Computed values

Compound; Symmetry; System; Method; Computed band gap [eV]; experiment
TeO2; Fdd2, #43; under 10 GPa; rMS-RPBEl; 3.35; TeO2 (amorphous) at ambient pressure: optical gap 3.79 eV (UV optical absorption)
Hg4Br3Cl3I2; Fmm2; -; evGW0@r²SCAN; 2.66; -
Cs2PbSe2O8; R-3m, #166; -; DFT-HSE06; 5.18; -
LuHBr2; P63/mmc; -; HSE06+D3; 4.72; -
Li3AgCl4; R3m, #160; biaxially strained by +1% in the (0001) plane; evGW@r²SCAN; 5.99; -
fergusonite YNbO4; C2/c, #15; -; DFT-HSE06; 5.24; band gap 4.55 eV (monoclinic fergusonite, powder, UV-vis diffuse reflectance)
KLaTi2O6; Imm2, #44; -; DFT-HSE06; 3.49; -
Hg3Zn2S4Te; R3m, #160; -; rev-vdW-DF2; 0.00; -
Ta3Hg; Pm-3n, #223; -; HSE12; 0.00; -
ZrCu2; Cmcm; -; DFT (LDA); 0.00; -
BeSnPAs; I212121; -; DFT-HSE06; 1.37; -
pyrite-type SnO2; Pa-3; -0.5% uniaxial strain along [111]; DFT-HSE06; 2.69; unstrained SnO2 (phase not stated): band gap 3.5 eV (before swift heavy ion irradiation)
In4AlGaAs4Sb2; P1; -; DFT-HSE06; 0.49; -
CsLi3Br4; Pm-3m, #221; -; DFT-r2SCAN; 3.73; -
SrTiIrIn; F-43m; -; r²SCANh; 1.07; -
ScAl2F9; P-3m1, #164; -; DFT-HSE06; 9.35; -